First-principles data

With PET-MAD-S 1.6 (machine-learned potential), we obtain for Ge$_{4}$SOTe$_{2}$ (Fmm2) a shear modulus (Hill average) of 10.59 GPa, a Young's modulus (Hill average) of 27.08 GPa, a Poisson's ratio (Hill average) of 0.279, a longitudinal speed of sound in a polycrystal of 2.738 km/s, a transverse speed of sound in a polycrystal of 1.517 km/s and an elastic Debye temperature of 168.2 K.
Calculations on Mg2CdZnTe4 (C2) with PBEsol+D3 yield an electron effective mass of 0.13 m_e.
Calculations on RuSn2 (I4/mcm) (-0.8% uniaxial strain along [100]) with GGA-PBEsol yield a volume of 19.2 Å³/atom. When unstrained RuSn2 (I4/mcm) is measured, the volume is 19.37 Å³/atom (diffraction).
With GGA-PBEsol, we obtain for rutile TiO$_{2}$ (P4$_{2}$/mnm) a highest zone-centre vibration of the computed cell of 795.2 cm⁻¹.
Calculations on CoPt$_{3}$Ni$_{12}$ (P4/mmm) with PET-OMat-S (machine-learned potential) yield a bulk modulus of 204 GPa.
With SOGGA11, we obtain for Sr2Ag2CoO2Se2 (I4/mmm) a density of states within about 0.2 eV of the Fermi level of 0.553 states/eV per atom, a spin polarisation near the Fermi level of -86.67 % and a largest spin moment on one atom of 2.074 μB. In the lab, Sr2Ag2CoO2Se2 (I4/mmm) shows an ordered moment of 3.7 μB (for Co, 5 K, powder neutron diffraction).
Calculations on SrZrF$_{6}$ (Fm$\bar{3}$m) with GGA-PBEsol yield a formation energy of -3.86 eV/atom.
With M11, we obtain for β-AgBiSe$_{2}$ (under an applied pressure of 3 GPa) a theoretical band gap of 4.79 eV. In the lab, AgBiSe2 (P-3m1) at ambient pressure shows a band gap of 0.6 eV (at an unstated temperature).